DFT results

- ScCuAl (P-62m): DFT (r2SCAN) atomic volume 16.5 Å³ per atom
- C20H8Cl2N4O4 (P21/c): r²SCAN+rVV10 atomic volume 10.6 Å³ per atom
- Ca5Pd2Au2 (Cmce): DFT (r2SCAN) atomic volume 25.5 Å³ per atom
- ScHf3Sn2C2 (P3m1): DFT (r2SCAN) atomic volume 17.5 Å³ per atom
- L21 Pd2TiAl: DFT (r2SCAN) atomic volume 15.0 Å³ per atom
- Li4Y3SbSe8 (R-3m): DFT (r2SCAN) atomic volume 23.2 Å³ per atom
- Ba3Sr3ZnIn2 (P-62m): DFT (r2SCAN) atomic volume 42.2 Å³ per atom
- SrLaON (Pbcm): DFT (r2SCAN) atomic volume 21.0 Å³ per atom
- La2NiSi (Amm2): DFT (r2SCAN) atomic volume 24.2 Å³ per atom
- Y3Rh2In (P4/mmm): DFT (r2SCAN) atomic volume 22.2 Å³ per atom
- Zr6BI12 (R-3): r²SCAN+rVV10 atomic volume 32.6 Å³ per atom [observed: volume = 32.05 Å³/atom (diffraction)]
- SbN2H6F5 (Pnma): r²SCAN+rVV10 atomic volume 8.8 Å³ per atom [observed: volume = 9.15 Å³/atom (293 K, diffraction)]
- Sr3Pd2Sn3 (C2/m): DFT (r2SCAN) atomic volume 28.2 Å³ per atom
- Mg3Au4Ga2 (C2/m): DFT (r2SCAN) atomic volume 18.1 Å³ per atom
- Y8Sb4AsSe3 (R-3m): r²SCAN+rVV10 atomic volume 26.6 Å³ per atom
- RbTlCo2Br6 (C2/c): r²SCAN+U+rVV10 atomic volume 32.7 Å³ per atom
- Tl2PaTaO8 (Cmmm): DFT (r2SCAN) atomic volume 14.1 Å³ per atom
- Hf3Fe2 (P4/mmm): DFT (r2SCAN) atomic volume 16.8 Å³ per atom
- Ba2Pd5Ge4 (Cmce): DFT (r2SCAN) atomic volume 21.1 Å³ per atom [observed: volume = 20.69 Å³/atom (173 K, diffraction)]
- Y4RuAl12 (Im-3m): DFT (r2SCAN) atomic volume 18.8 Å³ per atom
- TaNb6Ru (I4/mmm): DFT (r2SCAN) atomic volume 17.3 Å³ per atom
- V6MnIn (Pm-3): DFT (r2SCAN) atomic volume 14.1 Å³ per atom
- ordered Hf0.5Ti2.5C2 (C2/m): DFT (r2SCAN) atomic volume 12.7 Å³ per atom
- RbCaNpCl6 (P-31c): r²SCAN+rVV10 atomic volume 33.3 Å³ per atom